[optB88-vdW] magnesium antimonate (MgSb2O6) (No. 12): calculated E_gap = 1.11 eV; vs experiment: MgSb2O6 (P42/mnm): optical gap = 4.3 eV (powder, optical)
[revTPSS] C15 TaCo2 (No. 227): total magnetic moment per atom = 0.22 μB per atom
[evGW@r²SCAN] RbLiZrF6 (No. 149): calculated E_gap = 12.55 eV
[HSE06] CsRbPtH2 (No. 160): ΔH_f = -0.38 eV per atom
[rev-vdW-DF2] fluorite-type PtSn2 (Fm-3m): cell volume per atom = 23.9 Å3/atom; vs experiment: volume = 22.19 Å³/atom (diffraction)
[PBEsol] CsKTe (No. 166): cell volume per atom = 50.3 Å3/atom
[EV93] MgHg2ZnSe4 (P-42m): m_e* = 0.10 m_e
[LDA] CaRh2O6 (No. 162) (remark: doubtful): cell volume per atom = 11.8 Å3/atom
[SevenNet-l3i5 (machine-learned potential)] Ag3Sc2Au2Zn (P-4m2): cell volume per atom = 18.1 Å3/atom
[PET-MAD-S 1.6 (machine-learned potential)] In3Al2Sb2As3 (R3m), +2% uniaxial strain along [1-100]: lowest ω_opt(Γ) (< 0 if imaginary) = 30.11 cm^-1
[HISS] Cu2SiSeTe2 (No. 36): calculated E_gap = 1.28 eV
[PBEsol] ScZrV2Bi2 (No. 107), in the ScZrV2Sb2 lattice: lowest ω_opt(Γ) (< 0 if imaginary) = 78.11 cm^-1